{"formula": "orthorhombic ZnSb", "xc": "r²SCAN+D3", "stiffness matrix element C33 [GPa]": 106, "stiffness matrix element C44 [GPa]": 23.0, "stiffness matrix element C66 [GPa]": 39.3}
{"formula": "WCl6", "sg": "R-3", "case": "lattice parameters and atomic positions from r2SCAN+rVV10", "xc": "RPA", "formation energy per atom [eV/atom]": -0.89, "experimental value": "formation enthalpy = -602.5 kJ/mol (298 K)"}
{"formula": "RDP (RbH2PO4)", "sg": "I-42d", "xc": "r²SCAN+D4", "lattice constant a [Å]": 7.527, "unit cell dimension c [Å]": 7.229, "experimental value": "a = 7.607, c = 7.299 Å (paraelectric tetragonal, 298 K, neutron diffraction)"}
{"formula": "perovskite RbMnF3", "sg": "Pm-3m", "xc": "DFT-PBE", "lattice constant a [Å]": 4.301, "experimental value": "a = 4.25 Å (cubic, X-ray diffraction)"}
{"formula": "TmZn", "sg": "Pm-3m", "xc": "MS2", "compression modulus [GPa]": 72, "experimental value": "bulk modulus = 70.7 GPa (300 K)"}
{"formula": "wurtz-kesterite Li2ZnSnSe4", "xc": "DFT-PBEsol", "lattice constant a [Å]": 6.690, "b lattice parameter [Å]": 7.025, "unit cell dimension c [Å]": 10.669, "β angle [degrees]": 128.80, "experimental value": "a = 6.685, b = 7.03 Å (single crystal, 296 K, single-crystal X-ray diffraction, on the paper's own axes)"}
{"formula": "CuNb3O8", "sg": "P21/c", "xc": "DFT-r2SCAN", "cohesion energy [eV/atom]": 6.40}
{"formula": "D022 TaPd3", "xc": "PET-MAD (a learned potential that was trained on r²SCAN), at its own relaxed structure and not DFT's", "formation energy per atom [eV/atom]": -0.47, "experimental value": "formation enthalpy = -144.4 kJ/mol (direct synthesis calorimetry at 1473 K)"}
{"formula": "hcp Ti", "xc": "vdW-DF3-opt2", "compression modulus [GPa]": 118, "experimental value": "bulk modulus = 104 GPa (293 K)"}
{"formula": "spinel ZnCr2Se4", "xc": "rev-vdW-DF2", "spin moment at the Cr site [Bohr magnetons]": 2.81, "experimental value": "ordered moment = 3.04 μB (for Cr, at 1.5 K, by neutron diffraction, on a powder)"}
{"formula": "Sb2O5", "sg": "C2/c", "xc": "DFT-r2SCAN", "lattice constant a [Å]": 12.697, "b lattice parameter [Å]": 4.807, "unit cell dimension c [Å]": 5.447, "β angle [degrees]": 103.74, "experimental value": "a = 12.65, b = 4.78, c = 5.42 Å (powder, X-ray diffraction, on the paper's own axes)"}
{"formula": "CdCl2", "sg": "R-3m", "xc": "PET-OMATPES (a learned potential that was trained on r²SCAN), at its own relaxed structure and not DFT's", "formation energy per atom [eV/atom]": -1.35, "experimental value": "formation enthalpy = -391.5 kJ/mol (C19, 298.15 K)"}
{"formula": "Sr(NO3)2", "sg": "Pa-3", "xc": "BEEF-vdW", "lattice constant a [Å]": 7.981, "experimental value": "a = 7.822 Å (173 K, diffraction)"}
{"formula": "La5Ge3", "sg": "P63/mcm", "xc": "r²SCAN+D3", "spin moment at the La site [Bohr magnetons]": 0.15}
{"formula": "Zn4Si2O7(OH)2·H2O", "sg": "Imm2", "xc": "revPBE", "stiffness matrix element C33 [GPa]": 109, "stiffness matrix element C44 [GPa]": 17.5, "stiffness matrix element C66 [GPa]": 24.2}
{"formula": "C14 YOs2", "sg": "P63/mmc", "xc": "vdW-DF3-opt2", "V/N [Å³ per atom]": 17.8}
{"formula": "paraelectric SbSI", "xc": "DFT-r2SCAN", "compression modulus [GPa]": 14}
{"formula": "L12 TaRh3", "sg": "Pm-3m", "xc": "BEEF-vdW", "formation energy per atom [eV/atom]": -0.59}
{"formula": "ErFeO3", "sg": "Pnma", "xc": "r²SCANh", "remark": "4f levels left out", "calculated bandgap energy [eV]": 3.07, "experimental value": "ErFeO3 (Pnma): band gap = 2.1 eV (nanostructure)"}
{"formula": "CsSc(SeO3)2", "sg": "Pnma", "xc": "r²SCAN+rVV10", "cohesion energy [eV/atom]": 4.69}
{"formula": "K2NiF4-type Ba2ZrS4", "xc": "BLYP", "lattice constant a [Å]": 5.073, "unit cell dimension c [Å]": 16.081, "experimental value": "a = 4.854, c = 15.911 Å (single crystal, 100 K, single-crystal X-ray diffraction)"}
{"formula": "zincospiroffite (Zn2Te3O8)", "xc": "DFT-PBE", "remark": "of the electrons alone, at long wavelengths", "refractive index": 2.08, "birefringence": 0.296}
{"formula": "rock-salt YbAs", "xc": "BEEF-vdW", "lattice constant a [Å]": 5.877, "experimental value": "a = 5.698 Å (NaCl type)"}
{"formula": "tetragonal KN3", "xc": "DFT-HSE06", "total (electronic + ionic) dielectric constant": 6.0, "experimental value": "static permittivity = 6.9"}
{"formula": "BiCuOSe", "sg": "P4/nmm", "xc": "BEEF-vdW", "stiffness matrix element C33 [GPa]": 84.8, "stiffness matrix element C44 [GPa]": 19.4, "stiffness matrix element C66 [GPa]": 36.7}
{"formula": "Heusler Ru2MnSi", "sg": "Fm-3m", "xc": "B3LYP", "lattice constant a [Å]": 5.957, "experimental value": "a = 5.887 Å (powder)"}
{"formula": "PbBi2S4", "sg": "Pnma", "xc": "rev-vdW-DF2", "formation energy per atom [eV/atom]": -0.48}
{"formula": "marcasite-type OsAs2", "xc": "revPBE+D3", "formation energy per atom [eV/atom]": -0.27}
{"formula": "KAg2PS4", "sg": "I-42m", "xc": "r²SCAN+rVV10", "lattice constant a [Å]": 6.625, "unit cell dimension c [Å]": 8.053, "experimental value": "a = 6.647, c = 8.169 Å (diffraction)"}
{"formula": "MnP-type CoP", "xc": "HSE06+D3", "V/N [Å³ per atom]": 10.6, "experimental value": "volume = 11.66 Å³/atom (diffraction)"}
{"formula": "perovskite YTiO3", "xc": "BLYP", "V/N [Å³ per atom]": 12.0, "experimental value": "volume = 11.47 Å³/atom (127 K, diffraction)"}
{"formula": "rock-salt HfN", "sg": "Fm-3m", "xc": "vdW-DF-cx", "lattice constant a [Å]": 4.511, "experimental value": "a = 4.518 Å (fcc)"}